DFT results

Formula & Space group & System & measured & Method & Volume [Å³/atom] \\
\hline
ordered Cs$_{0.5}$K$_{0.5}$GeF$_{3}$ & Pm, no. 6 & - & - & PBEsol & 20 \\
InAl2GaAs2Sb2 & Pm & -1.5% biaxial strain in the (010) plane & - & HISS+SOC & 26 \\
fluorite-type platinum dialuminide & - & - & volume = 17.20 Å³/atom (diffraction) & EAM (force field) & 17 \\
metacinnabar (mercuric sulfide) & - & uniaxially strained by -1% along [001] & unstrained HgS (F-43m): volume = 25.05 Å³/atom (diffraction) & r2SCAN & 26 \\
barium gallium lead oxide (BaGa$_{2}$PbO$_{6}$) & R$\bar{3}$, no. 148 & - & - & HSE06 & 15 \\
calcium acetylide & P4$_{2}$/mnm, no. 136 & - & CaC2 (P-1): volume = 16.32 Å³/atom (diffraction) & PET-OMAD-S (machine-learned potential) & 17 \\
Ag2HgSnS4 & I-42m & -1% uniaxial strain along [001] & - & r2SCAN+SOC & 25 \\
Ga2SSe2 & I41md & - & - & r2SCAN & 28 \\
moissanite-6H (silicon carbide) & - & +2.4% isotropic strain within the (0001) plane & unstrained SiC (6-layer polytype, P63mc): volume = 10.36 Å³/atom (diffraction) & PET-OMat-S (machine-learned potential) & 11 \\
indium gallium arsenide (InGa$_{5}$As$_{6}$) & P31m, no. 157 & uniaxially strained by -1.5% along [11$\bar{2}$0] & - & r2SCAN & 23 \\
ordered Ba$_{0.5}$Ca$_{0.5}$As & P$\bar{6}$m2, no. 187 & - & - & SG4 & 30 \\
Rb-Mg-Bi compound RbMgBi & P4/nmm, no. 129 & - & - & BLYP & 39 \\